Computed values

Calculations on Al₂AsBP₂ in #119 (+1% [100] uniaxial strain) with r2SCAN (remark: without LO-TO splitting) yield a maximum zone-center phonon frequency (no LO-TO splitting) of 635 cm⁻¹.

Calculations on Hg4Zn2S3Se3 in P3m1 (-0.75% biaxial strain in the (0001) plane) with Stillinger-Weber (force field) (remark: without LO-TO splitting) yield a maximum zone-center phonon frequency (no LO-TO splitting) of 420 cm⁻¹.

Calculations on the Ti-Cu-Pd compound Ti₃Cu₂Pd in #123 with PBEsol (remark: without LO-TO splitting) yield a maximum zone-center phonon frequency (no LO-TO splitting) of 249 cm⁻¹.

With HSE06+D3(BJ), we obtain for Al₄S₃Se in #8 (fixed Ga₄SeS₃ cell) (remark: without LO-TO splitting) a maximum zone-center phonon frequency (no LO-TO splitting) of 505 cm⁻¹.

With r2SCAN, we obtain for magnesium cadmium zinc selenide (Mg₂CdZn₂Se₅) in #160 (fixed Mg₂CdZn₂S₅ cell) (remark: without LO-TO splitting) a maximum zone-center phonon frequency (no LO-TO splitting) of 391 cm⁻¹.

With MACE-MPA-0 (machine-learned potential), we obtain for Sc2ZnAl3 in Pmm2 (remark: without LO-TO splitting) a maximum zone-center phonon frequency (no LO-TO splitting) of 376 cm⁻¹.

Calculations on the Mn-Zn compound MnZn₅ in #65 with PET-OMat-S (machine-learned potential) (remark: without LO-TO splitting) yield a maximum zone-center phonon frequency (no LO-TO splitting) of 213 cm⁻¹.

With r2SCAN, we obtain for indium aluminum phosphide (In₄AlP₅) in #119 (remark: without LO-TO splitting) a maximum zone-center phonon frequency (no LO-TO splitting) of 414 cm⁻¹.

With r2SCAN, we obtain for chalcopyrite GeP₂Zn in #122 (+2.25% shear, axes [100] and [001]) (remark: without LO-TO splitting) a maximum zone-center phonon frequency (no LO-TO splitting) of 395 cm⁻¹. Experimentally, unstrained GeP2Zn (I-42d) has a highest zone-centre phonon of 399 cm⁻¹ (optical phonon spectroscopy).

Calculations on PtAlF6 in C2/m (on the lattice of PtInF6) with rVV10 (remark: without LO-TO splitting) yield a maximum zone-center phonon frequency (no LO-TO splitting) of 645 cm⁻¹.

Calculations on TiCrC2 in R3m with HSE06 (remark: without LO-TO splitting) yield a maximum zone-center phonon frequency (no LO-TO splitting) of 748 cm⁻¹.

Calculations on GaIn₄P₄Sb in #44 (4.5 GPa) with PBEsol (remark: without LO-TO splitting) yield a maximum zone-center phonon frequency (no LO-TO splitting) of 348 cm⁻¹.

Calculations on NO₂ in #2 (4 GPa) with r2SCAN+D3(BJ) (remark: without LO-TO splitting) yield a maximum zone-center phonon frequency (no LO-TO splitting) of 1776 cm⁻¹. In experiments on NO2 (Im-3) at ambient pressure, the highest zone-centre phonon is 1724 cm⁻¹ (Raman).

With optB88-vdW, we obtain for the Nb-Ir-Ag-Al compound NbIrAgAl in #216 (remark: without LO-TO splitting) a maximum zone-center phonon frequency (no LO-TO splitting) of 239 cm⁻¹.

With SevenNet-0 (machine-learned potential), we obtain for the Ti-Mo-Ru-Pt compound TiMoRuPt in #40 (remark: without LO-TO splitting) a maximum zone-center phonon frequency (no LO-TO splitting) of 269 cm⁻¹.

Calculations on CSiTi₂ in #194 (+1.5% (0001) biaxial strain) with HISS (remark: without LO-TO splitting) yield a maximum zone-center phonon frequency (no LO-TO splitting) of 649 cm⁻¹.